| Crystal | Symmetry | observed | Method | Bulk elastic modulus [GPa] |
|---|---|---|---|---|
| intermetallic Y₄RuCu₂Zn | #166 | - | MACE-MPA-0 (machine-learned potential) | 73 |
| Al₃GaP₂Sb₂ | #6 | - | r2SCAN | 68 |
| intermetallic Ir₃PtCu₄ | #12 | - | HSE06 | 233 |
| intermetallic FeCo₃Ni₂ | #12 | - | PET-OMat-S (machine-learned potential) | 180 |
| VSe2H | R3m | - | rVV10 | 51 |
| CoRhTe2Br2 | Pm | - | r2SCAN+rVV10 | 34 |
| strontium nickel tin silicide (Sr₄Ni₄Sn₇Si) | #8 | - | r2SCAN | 66 |
| intermetallic Co₂Ag₂Cu | #160 | - | SevenNet-l3i5 (machine-learned potential) | 147 |
| Ti4Cu3 | P6/mmm | - | PET-OMAD-S (machine-learned potential) | 123 |
| AlSCl | #156 | - | PET-MAD-S 1.6+D3(BJ) (machine-learned potential) | 31 |
| intermetallic TiNiAl₂ | #63 | - | PBEsol | 137 |
| SbAs₃Ag₄Se₈ | #166 | - | PET-OMat-S (machine-learned potential) | 61 |
| intermetallic Zr₄Ag₃ | #139 | - | PET-MAD-S 1.6 (machine-learned potential) | 96 |
| yttrium indium selenide (YInSe₂) | #166 | - | r2SCAN | 41 |
| bismuth telluride (Bi₂Te₃) | #8 | Bi2Te3 (R-3m): bulk modulus 37.4 GPa (at room temperature) | GFN1-xTB (tight binding) | 60 |
| Nb8Zn2C4AsP | Imm2 | - | MACE-MPA-0 (machine-learned potential) | 176 |
| Li₂CdSiTe₄ | #121 | - | LDA | 33 |
| Sr₆IrRhC₆P₄N₂ | #6 | - | r2SCAN | 34 |
| La₆PS₅ | #12 | - | PBEsol | 88 |
| Mg2CdSc6In3 | C2/m | - | r2SCAN | 66 |
| intermetallic V₈Ni | #139 | - | r2SCAN | 200 |
| lanthanum nickel silicide (LaNi₄Si₂) | #140 | - | PBEsol | 164 |
| WMo₂S₄Te₂ | #8 | - | PET-OMat-S+D3(BJ) (machine-learned potential) | 60 |
| intermetallic CoPtNi₂ | #123 | - | SevenNet-0 (machine-learned potential) | 210 |